Calculated properties

At the PBEsol ΔSCF on r2SCAN+rVV10 geometries level, a C atom (bonded to 3 H and N; one of 6 alike) of gaseous tris(dimethylamido)(methyl)tin (SnMe(NMe2)3) (free molecule) shows a C 1s CEBE (vs. vacuum, calibrated to one measured line) of 290.83 eV and a C 1s binding energy shift relative to C bonded to 4 H in gas-phase CH4 of -0.01 eV.
At the ωB97M-V//ωB97X-D3(BJ) level, the gas-phase reaction e + SnCl2(C2H4) → C2H4⁺ + SnCl2 + 2e (remark: not checked against measurements) shows a thermochemical threshold E_th(0 K) of 10.57 eV.
At the DFT-PBEsol level, the Σ3 (552)/(112) [1-10] asymmetric tilt GB in bcc Ta (remark: the same calculation in r2SCAN missed its lab check; may depend on the cell's size) shows a GBE (grain boundary energy) of 1.260 J/m².
According to RPA@PBEsol//r2SCAN+rVV10, AlCl3 on β-Si3N4(0001) (6.0 Si-H/nm², 6.0 NH/nm²) (molecular adsorbate, areal density 0.67 nm⁻²) (remark: not checked against measurements; counts from the monomer, though the vapour can be largely dimers) has an E_ad (negative values indicate attraction to the surface) of -1.39 eV.
At the transition-state theory on rev-vdW-DF2//r2SCAN+rVV10 level, the reaction Cl* + H* → HCl(g) (recombinative desorption) at neighbouring atoms of two dimers in one row (Si-Cl and Si-H) on H-passivated Si0.75Ge0.25(001)-2×1, except at the reaction site (slab model with a 2.41 nm² lateral cell) (remark: r2SCAN+rVV10 missed its lab check on barriers; a lower path may exist; one random arrangement of the alloy; the saddle may be that of another motion) shows a log10(k/s⁻¹) at 400 °C of -7.1, a log10(k/s⁻¹) at 600 °C of -2.1, a log10(k/s⁻¹) at 800 °C of 1.1 and a log10(k/s⁻¹) at 1000 °C of 3.2.
At the scalar-relativistic LDA level, the Cr + Hf system (two neutral atoms in free space) (lowest state found, head-on (180° c.m. scattering), c.m. energies) (remark: not checked against measurements) shows a turning-point distance for a collision energy of 300 eV of 0.828 Å, a turning-point distance for a collision energy of 1000 eV of 0.622 Å and a turning-point distance for a collision energy of 3000 eV of 0.4492 Å.
According to DFT-PBEsol, zirconium diboride (P6/mmm) (AlB2-type phase, under pure shear stress on (10-11) along [-12-10]) has a true stress in shear at 1.4% strain of 3.70 GPa, a true stress in shear at 3.5% strain of 9.22 GPa, a true stress in shear at 7% strain of 18.1 GPa, a true stress in shear at 10.5% strain of 26.3 GPa, a true stress in shear at 14% strain of 33.4 GPa and a true stress in shear at 17.5% strain of 39.3 GPa.
At the DFT-HSE06 level, an N dangling bond (backed by two Si) near the interface of Si3N4 on the polar faces of Al0.25Ga0.75N (2.7 Å into the amorphous Si3N4 from interface 1, the metal face, (0001), of Al0.25Ga0.75N against Si3N4, total charge 0, reaction: N-H → bare N + H on a nearby anion) (remark: one path at one site in one model; not checked against measurements) shows a forward energy barrier of 1.02 eV, a reverse barrier of 0.24 eV and a ΔE_rxn of 0.78 eV.
According to rev-vdW-DF2, the band of the bend of GeH bonded to three Si (2 modes per cell) at the reacting site before the step Cl* + H* → HCl(g) (at neighbouring atoms of two dimers in one row (Ge-Cl and Ge-H)) on otherwise clean Si(001)-2×1 (2.4 nm² cell) (remark: not checked against measurements) has an infrared band strength per cell for out-of-plane polarisation of 0.0 km/mol.
At the DFT-r2SCAN level, hydrogen interstitial (H_i) in amorphous In-Ga oxide with In:Ga = 1:2 (Ga–H configuration (1.52 Å), 2.30 Å between H and the closest O, charge state q = -1) (remark: a learned potential made the glass; this method's wavenumbers just missed their lab check) shows a highest H vibrational frequency in the harmonic approximation of 2152 cm^-1 and a net charge on H by Bader partitioning of -0.37 e.
According to PBEsol on HSE06 geometries, Cu on the Ti site in rutile titania (P42/mnm) (charge +2, spin 5/2, about C1 symmetry, nucleus: Ti with 6 O at 1.82 to 2.13 Å, 3.19 Å from the atom with the most spin) (remark: a lower, rearranged state exists; not a gapped ground state in this method) has a ∫(ρ↑ − ρ↓) dV over the atom's Voronoi cell of -0.033 electrons.
At the PBEsol + Landauer transport level, Cl substituting for Ru at the Σ5 (310)[001] symmetric tilt grain boundary in CsCl-type RuAl (1.18 solute atoms per nm²) (remark: the same calculation in r2SCAN missed its lab check on pure metals' clean boundaries) shows a Δγ_GB (specific resistance change from the clean GB) of -0.18 fΩ m², an areal resistance of 2.05 fΩ m², an electron reflection coefficient R (mean) of 72.9 % and an areal Landauer conductance of 0.3554 ×10¹⁵ S/m².
At the DFT-r2SCAN level, one N atom replacing one O atom in amorphous In-Ga-Zn oxide (In:Ga:Zn atomic ratio 1:1:4) (at an O position whose bonds to Zn were 1.94, 1.99, 2.01 and 2.02 Å long before the defect was created) (remark: a learned potential made the glass; not checked against measurements, and a related check on crystals missed; one site in one model; may include the glass's own relaxation; includes a lasting rearrangement of the glass; in a larger cell the conduction band may take its electrons) shows a (+/−) transition level above the valence band of 0.65 eV.
According to DFT (LDA), rutile-type TiO2 with 2 substitutional Al on the Ti sublattice and 1 vacancy on the O sublattice per 16-formula-unit cell (lowest arrangement found, (110) film at -1% biaxial strain, space group Fmm2, the ideal rutile cell's axes a ≤ b, single domain at 0 K and fixed strain) (remark: the same calculation in r2SCAN+rVV10 missed its lab check; the rutile cell can't hold a distortion that may lower it; functionals disagree on how polar it is; for one orientation of the dopants; the cell is polar, so this may be a frozen ferroelectric's response; undoped rutile TiO2 comes out much too soft) has an average static dielectric constant of 127, an out-of-plane static dielectric constant of 132, an ε_s along a of 87.3, a static relative permittivity along the b axis of 87.3 and a static relative permittivity along the c axis of 208.
According to RPBE, MgAg2Cd (Fm-3m) has a cell parameter a of 6.8101 Å. As measured, MgAg2Cd (Fm-3m) has a = 6.639 Å (diffraction).
At the r2SCAN+rVV10 level, W(110) with 25% of its top-layer atoms replaced by Ni (remark: the added element's arrangement is assumed) shows a mean d-band energy of surface-layer Ni relative to the Fermi energy of -1.64 eV and a mean d-band energy of surface-layer W relative to the Fermi energy of -0.04 eV.
At the PBEsol + Boltzmann transport with a constant relaxation time level, CaPtAs (I41md) (DFT-r2SCAN optimised crystal structure) (remark: the same calculation in r2SCAN missed its lab check on Hall coefficients for a constant mean free path; a component's sign depends on the scattering that is assumed; so anisotropic that a polycrystal's value can lie far from the mean) shows a 295 K ordinary Hall coeff. (low field, B along a, − for electrons, + for holes) of 5.39 ×10⁻¹⁰ m³/C, a 295 K low-field ordinary Hall coefficient (B along c, electrons negative, holes positive) of -0.425 ×10⁻¹⁰ m³/C and a direction-averaged initial slope dρ_H/dB of the ordinary Hall resistivity at 295 K (negative if electron-like) of 3.46 ×10⁻¹⁰ m³/C.
At the DFT-HSE06 level, V_O containing one H in amorphous In_10Ga_1Zn_1O_x (mean over 5 sampled sites with 4 In nearby) (remark: a learned potential made the glass; not checked against measurements; the RPA puts such levels lower in energy; leaves out sites that trap nothing; some of its traps are shallow in r2SCAN, and may ionise in a larger cell) shows a (+/−) transition level below the conduction band of -0.99 eV and an E_c − E(+1/-1), both charge states taken after any downhill hop of -1.21 eV.
According to DFT-r2SCAN, an In atom (bonded to 6 O; to 5 O without the defect; 2.86 Å from the defect) at interstitial H (charge -1; as a hydroxyl; nearest metals Zn at 2.5 Å, Ga at 2.7 Å, Ga at 2.8 Å, Zn at 2.8 Å and In at 2.9 Å) in a-InGaZnO4 obtained at a quenching rate of 3 K ps⁻¹ (remark: such values missed their lab check, which had only other elements; a learned potential made the glass; metals trap two of the electrons, and in HSE06 such forms are almost never as stable as charge +1) has a QCC C_Q for In-115 of 66 MHz and an EFG asymmetry parameter η of 0.88.
According to DFT-PBEsol, bcc Mo asymmetric Σ27 35.4° (1 -4 1)/(-11 -4 5) grain boundary with interstitial C (MLIP stability rank 7/67 (rank 1 most stable), solute coverage 0.79 atoms/nm²) (remark: not checked against measurements) has a segregation energy E_seg, referenced to the lowest-energy site in bulk Mo (negative means segregation is favorable) of -2.05 eV.
At the DFT-PBEsol level, a SrTiO3/BaZrO3 superlattice (perovskite structure, (111) orientation) (period of 3 + 1 cation planes, relaxed to zero stress, space group P1, axes a_pc ≤ b_pc ≤ c_pc) (remark: the same calculation in PBEsol on the r2SCAN+rVV10 structure missed its lab check; its symmetry isn't settled) shows an aa component of the electronic dielectric tensor of 5.86, a high-frequency dielectric constant along b of 5.85 and an optical-frequency dielectric constant for E ∥ c of 5.86.
At the r2SCAN+rVV10 level, wurtzite GaN containing 33.3 at.% yttrium relative to total cations (zero external stress, random alloy modelled by one Ga32Y16N48 SQS) shows a density of 5.652 g/cm3, an effective polar phonon frequency perpendicular to c of 483 cm^-1 and an effective polar phonon frequency for E ∥ c of 397 cm^-1.
According to HSE06 on r2SCAN+rVV10 geometries, wurtzite Al0.83Sc0.17N containing 4.17 at.% gadolinium relative to total cations (zero pressure, single Al38Sc8Gd2N48 SQS realization, uniform (no nucleation or domain walls) switching through the layered hexagonal structure) (remark: 4f levels left out) has a calculated band gap (at the transition state) of 3.31 eV.
According to detailed balance with unit sticking on rev-vdW-DF2, CH3C(CH3)C(CH3)CH3* on Ru(10-15) (remark: this method missed its lab check on binding energies) has a log10 k_des (s⁻¹) at 200 °C of -2.3, a log10 k_des (s⁻¹) at 300 °C of 1.3 and a log10 k_des (s⁻¹) at 400 °C of 3.8.
At the B3LYP-D4/C-PCM level, the transition state in the aqueous cleavage of the Ge-Te bond of GeH2(OH)-TeGeH3 (a cluster model of GeTe) by HBr (3 further explicit waters, etchant at 1 mol/L, its parts already together, direct path with no adduct; at this point: Ge-Br forms and Ge-Te breaks) (remark: the vibrations don't confirm a saddle) shows an interatomic distance r(Ge-Te) for the bond to the departing group of 3.305 Å, an abs(ν_imag) of 22 cm^-1, a germanium–bromine separation along the forming bond of 2.439 Å and a bond angle between the attacking and departing groups of 174 degrees.
According to CCSD(T)//PBE0-D3(BJ), the gas-phase reaction Cd(OEt)2 → CdH(OEt) + MeCHO (remark: not checked against measurements) has a ΔH‡_298K for a single step of 140.4 kJ mol⁻¹.
At the HSE06 + Boltzmann transport with a constant mean free path level, β-LiSn (I41/amd) (DFT-r2SCAN optimised crystal structure) (remark: the same calculation in r2SCAN missed its lab check) shows a Hall carrier density at 295 K from the absolute value of the average Hall coefficient of 1.22 ×10²² cm⁻³ and a Hall-effect mobility at 295 K per nm of carrier mean free path of 2.55 cm² V⁻¹ s⁻¹.
According to DFT-r2SCAN, the (111) ISF in indium(III) arsenide (F-43m) (3% compressive strain normal to the plane, including the work done against the constant normal stress) has an expansion normal to the fault plane of 0.026 Å and an electron potential energy discontinuity at the fault, positive if higher on the cation-face side of 0.032 eV.
At the LDA + Kubo-Greenwood on PBEsol geometries level, randomly placed P atoms on Si sites in NiSi2 (Fm-3m) (2.9 per 100 lattice sites, or 4% of the Si sites, atoms at rest, averaged over directions) (remark: not checked against measurements) shows a residual electrical resistivity of 14.9 μΩ cm and a concentration-normalised residual resistivity of the defects of 5.1 μΩ cm per % of sites.
According to ωB97M-V//ωB97X-D3(BJ), the gas-phase dissociation GeMe(NH2)⁺ → GeMe + NH2⁺ (remark: not checked against measurements) has an energy change on dissociation at 0 K of 6.71 eV.
According to ωB97M-V//ωB97X-D3(BJ), the gas-phase dissociative ionization e⁻ + i-C3F7 → CF3CF + CF3⁺ + 2 e⁻ (parent molecule: heptafluoroisopropyl radical) (remark: not checked against measurements) has a thermochemical threshold E_th(0 K) of 12.64 eV.
According to HSE06 ΔSCF on r2SCAN+rVV10 geometries, a Mo atom (in ClMoO2; bonded to 2 O and Cl, and to 2 O of the surface) of the adsorbed product of the step MoO2Cl2 → MoO2Cl* + Cl* on bare wurtzite ZnO(10-10) surface (θ = 0.75 nm⁻²) (remark: its lab check passed, but had no case like this; its calibration, in a metal, may not carry over; the product may have lower forms; less sure, as electrons probably drifted into a level that the hole pulls down; functionals disagree widely; less sure for a transition metal in a compound) has a Mo 3d5/2 core-level binding energy (CLBE, from the surface's pre-adsorption vacuum level, aligned to one measured peak) of 238.52 eV.